Calculated properties

compound, symmetry, case, method, remark, top optical phonon [cm⁻¹], expt.
SiSSe, No. 156, +2.25% shear strain between [1-100] and [0001], PBE+D3(BJ), without LO-TO splitting, 516, -
hexagonal GaN, -, -, PW91, without LO-TO splitting, 679, "highest zone-centre phonon = 692 cm⁻¹ (300 K, inelastic x-ray scattering)"
In8NAs4Sb3, P3m1, -, PET-OMat-S (machine-learned potential), without LO-TO splitting, 463, -
ZrTiO₄, No. 119, -1% biaxial strain in the (001) plane, PBE, without LO-TO splitting, 656, "unstrained ZrTiO4 (alloy, Pbcn): highest zone-centre phonon = 799 cm⁻¹ (Raman spectroscopy)"